Mo (space group Im-3m) | WC | N(E) within ~0.4 eV of EF 0.653 states/eV per atom | isotropically averaged Drude plasma energy 8.530 eV | (ρλ)_avg over directions 6.105 10⁻¹⁶ Ω m² [observed: plasma energy = 7.2 eV (295 K, Drude fit); Mo (Im-3m): product of resistivity and mean free path = 7.7 10⁻¹⁶ Ω m² (film, 295 K, by Fuchs' model, Fuchs-Sondheimer fit of resistivity against thickness)]
Nb2CSn MAX phase, O-for-C substitution (O(C)), 1 out of 8 | GGA-PBEsol | N(E) within ~0.4 eV of EF 0.505 states/eV per atom
Al4Cd (space group R-3m) | GGA-PBEsol (remark: doubtful) | N(E) within ~0.4 eV of EF 0.373 states/eV per atom
NiPtV (space group Imm2), Li-for-Ni substitution (Li(Ni)), x_Li = 20% | GGA-PBE | N(E) within ~0.4 eV of EF 0.821 states/eV per atom